crystal  space group  case  expt.  functional  remark  result
intermetallic Ag3Ga2Al6  R-3m, no. 166  -  -  DFT-r2SCAN  -  lattice parameter along the a axis 2.911 Å; unit-cell edge length c 74.00 Å
intermetallic Fe3Ga  Cmcm, no. 63  -  Fe3Ga (Fm-3m): ordered moment 1.7 μB (for Fe)  v2-sregTM  -  average DOS within approximately ±0.4 eV of the Fermi level 0.680 states/eV per atom; spin polarisation of the electronic states near the Fermi level -18.01 %; maximum site-projected spin moment 2.260 Bohr magnetons
strontium palladium arsenide Sr2Pd4As3  I-4m2, no. 119  -  -  r2SCAN+D3(BJ)-ATM  doubtful  average DOS within approximately ±0.2 eV of the Fermi level 0.458 states/eV per atom
TiCo2Al5  I4/mmm  Ru substituting for Co, 1 in 8  -  SevenNet-0 (machine-learned potential)  -  substitution energy E_sub 0.03 eV
(11-20) ordered Mg2PdGa0.5Al0.5 surface  P-6m2, no. 187  4.4 Å thick  -  DFT-r2SCAN  doubtful  average DOS within approximately ±0.2 eV of the Fermi level 0.696 states/eV per atom
Zr4VCN4  P1, no. 1  neutral vacant N site (site 4 of 4), 30 atoms/cell  -  DFT-r2SCAN  -  average DOS within approximately ±0.4 eV of the Fermi level 0.408 states/eV per atom
ordered Hf0.5Ti0.5S0.5Se1.5  P3m1, no. 156  As replacing Se (site 6 of 6), 1 in every 18 substituted  -  DFT (LDA)  -  average DOS within approximately ±0.4 eV of the Fermi level 0.386 states/eV per atom
(0001) intermetallic NbAu4 surface  R-3m, no. 166  11.9 Å thick  -  PBEsol+DMFT  -  long-time d-shell moment in the paramagnet (maximum over sites) 0.131 Bohr magnetons; highest instantaneous on-site magnetic moment of the d electrons 1.754 Bohr magnetons; ratio of the quasiparticle effective mass to the band mass 1.081
ordered PbS0.2Te0.2Se0.6  Imm2, no. 44  -  -  HSE12  doubtful: it includes the strain energy of another functional's geometry  alloy formation enthalpy from the Immm parent compounds Pb5SSe4 and Pb5STe4 13.21 meV atom⁻¹
ruthenium tantalum niobium carbide Ru2TaNbC3  P-1, no. 2  -  -  PET-OMat-S (machine-learned potential)  -  shear modulus (VRH average) 106.3 GPa; Hill Young's modulus EH 268.0 GPa; maximum zone-centre phonon frequency ω_max of the modelled cell 713.5 cm^-1; alloy formation enthalpy from the C2/m parent compounds Ru2Ta2C3 and Ru2Nb2C3 0.346 meV atom⁻¹; Poisson's ratio (Voigt–Reuss–Hill average) 0.260; speed of sound (longitudinal, polycrystalline) 5.714 km/s
Nb3Mo3Al2C4  P3m1  -  -  SCAN  -  average DOS within approximately ±0.4 eV of the Fermi level 0.522 states/eV per atom
ordered KNaS0.5Se0.5  P4mm, no. 99  I replacing S, 1 in every 4 substituted  -  SOGGA  doubtful  substitution energy E_sub 1.03 eV
yttrium ruthenium antimonide Y6RuSb2  P-62m, no. 189  (10-10)-oriented surface, 14.1 Å thick  -  DFT-r2SCAN  -  mean nearest-neighbor separation 3.020 Å; geometric slab thickness excluding atomic radii 12.40 Å; minimum nearest-neighbour distance 2.794 Å
platinum gold arsenide Pt3AuAs8  R-3, no. 148  neutral vacant As site (next to 1 As, 1 Au and 2 Pt), 24 atoms/cell  -  DFT-r2SCAN  -  average DOS within approximately ±0.4 eV of the Fermi level 0.259 states/eV per atom
LaGa2Ge2  P-3m1  -  -  DFT-r2SCAN  -  average DOS within approximately ±0.4 eV of the Fermi level 0.307 states/eV per atom
HfCrSi  Pnma  -  -  DFT-HSE06  -  average DOS within approximately ±0.4 eV of the Fermi level 0.313 states/eV per atom